First-principles data

## Mn2NiAuSb2 [R3m], +1% biaxial strain in the (0001) plane, other dimensions held
PBE results
density of states within about 0.2 eV of the Fermi energy: 0.230 states/eV per atom
spin polarisation near the Fermi level: 57.87 %
largest on-site spin moment: 4.066 Bohr magnetons
strain energy per atom: 2.264 meV per atom
average in-plane stress (tensile positive): 1.960 GPa

## Mo2 S3 Se1, free-standing 2D crystal, under an in-plane biaxial strain of -1.2%
BLYP results
remark: doubtful
CBM depth below vacuum: 4.0 eV

## BiScO3 [R3m], on the lattice of BiRuO3
r2SCAN results
average distance from each atom to its closest neighbor: 2.015 Å
average Sc-site bond length (6 nearest neighbors): 2.047 Å

## hcp Ru [P63/mmc], at 4 GPa
PBEsol results
stiffness matrix element C33: 754.5 GPa
stiffness matrix element C44: 217.2 GPa
observed: Ru (P63/mmc) at ambient pressure: C33 = 640.5 GPa; Ru (hcp, P63/mmc) at ambient pressure: C44 = 181 GPa (300 K)

## Pt1 Sn1 Te4 [P2/m]
rev-vdW-DF2 results
average Sn-site bond length (6 nearest neighbors): 3.009 Å

## SbAlNP [R3m]
PBEsol results
volume: 16 Å3/atom

## CrTaO4 [Cmcm]
PBEsol results
net magnetization: 0.5 μ_B/atom

## Cd1 Co2 Mg1 O4 [R3m]
PBEsol results
net magnetization: 0.7 μ_B/atom

## Hg2 S1 Se1 [R-3m]
LDA results
bulk elastic modulus: 83 GPa

## CuAu-ordered Ga2SbAs, under biaxial strain of +2.25% in the (100) plane
PW91 results
strain energy per atom: 9.482 meV per atom
average in-plane stress (tensile positive): 2.377 GPa

## Mn1 Ni1 Pb1 Rh1 [F-43m]
PBEsol results
density of states within about 0.2 eV of the Fermi energy: 0.772 states/eV per atom
mean Fermi velocity ⟨vF⟩: 4.020 10⁵ m/s
spin polarisation near the Fermi level: -31.04 %
largest on-site spin moment: 3.663 Bohr magnetons

## Cd1 O2 Zn1 [R3m], uniaxial strain ∥ [0001]: +1%
B3LYP results
computed min. direct gap: 1.683 eV

## hexagonal zinc selenide, under biaxial strain of +2.4% in the (10-10) plane
PET-OMAD-S (machine-learned potential) results
strain energy per atom: 8.733 meV per atom
average in-plane stress (tensile positive): 2.534 GPa

## Mo1 Re1 Sn2 Te8 [P3m1]
LDA results
remark: doubtful: it includes the strain energy of another functional's geometry
formation energy from the elements: 0.0 eV/atom

## zinc blende gallium antimonide [F-43m]
r2SCAN results
computed min. direct gap: 0.483 eV
observed: band gap = 0.72 eV (cubic, 300 K)

## Mg6 S3 Se1 Te2 [P3m1]
LDA results
volumetric mass density: 3.125 g/cm3
average distance from each atom to its closest neighbor: 2.493 Å
lattice parameter a: 4.182 Å
c-axis length: 20.22 Å
average Mg-site bond length (4 nearest neighbors): 2.558 Å

## Al3 B1 Ga5 N12 Sc3 [P31m], under biaxial strain of -3% in the (10-10) plane
PET-MAD-S 1.6 (machine-learned potential) results
strain energy per atom: 21.84 meV per atom
average in-plane stress (tensile positive): -10.16 GPa

## double perovskite Cs2AgInF6 [Fm-3m]
r2SCAN results
remark: doubtful
harmonic mean of the directional hole effective masses: 2.171 mₑ

## Ir1 O3 V1 [R3c]
PBE+rVV10L results
remark: not the ground state
computed min. direct gap: 0.476 eV

## rock-salt InP [Fm-3m]
PBE results
volume: 21 Å3/atom
observed: InP (F-43m): volume = 25.41 Å³/atom (diffraction)

## Mo1 O4 W1 [Cm]
PBE+D3(BJ) results
remark: doubtful
electron effective mass: 0.65 mₑ

## Al1 Ga4 P5 [I-4m2]
HSEsol results
computed band gap: 2.2 eV

## Au2 Fe1 O4 Sc1 [C2/m], under biaxial strain of +1% in the (001) plane
r2SCAN results
remark: doubtful
computed band gap: 0.4 eV

## ZnO [F-43m], +3% uniaxial strain along [111]
MS2 results
frequency of the lowest Γ-point optical mode (negative values denote imaginary frequencies): 374.9 1/cm

## Ge1 Pt4 Si3 [Pm]
PET-OMat-S (machine-learned potential) results
frequency of the lowest Γ-point optical mode (negative values denote imaginary frequencies): -30.76 1/cm

## orthorhombic barium metaplumbate, relaxed from C2/m
r2SCAN results
computed band gap: 0.4 eV

## S5 Se3 Sn3 Ti1 [P3m1]
PET-OMAD-S+D3(BJ) (machine-learned potential) results
bulk elastic modulus: 46 GPa

## elpasolite cesium silver indium chloride
PBE0@PBE results
computed min. direct gap: 3.042 eV

## Sc2TaNbN4 [P-6m2], P-6m2 order with 20% unlike pairs
PET-OMAD-S (machine-learned potential) results
stiffness matrix element C44: 148.2 GPa
max. Γ phonon freq. (computed cell): 670.4 1/cm
relative energy vs. the P-6m2 ordering with 40% heteroatomic pairs: 170.7 meV per atom

## 3C-silicon carbide [F-43m], uniaxial strain ∥ [001]: -1.2%
LDA results
harmonic mean of the directional hole effective masses: 0.555 mₑ
observed: unstrained SiC (3C, F-43m): hole mass = 0.45 m_e

## cubic perovskite sodium tantalate, uniaxial strain ∥ [001]: -1.5%
PBE results
volumetric mass density: 6.697 g/cm3
average distance from each atom to its closest neighbor: 2.142 Å
minimum first-shell coordination distance d_min of Na: 2.798 Å
longest Na bond length in the first coordination shell: 2.822 Å
mean transverse strain ε_trans: 0.208 %
observed: unstrained NaTaO3 (perovskite type, Pnma): density = 7.119 g/cm³ (X-ray cell volume)

## Fe4Co3Ni [P4/mmm], +0.5% uniaxial strain along [110]
MACE-MPA-0 (machine-learned potential) results
strain energy per atom: 0.109 meV per atom
stress along the uniaxial loading direction (positive for tension): 0.585 GPa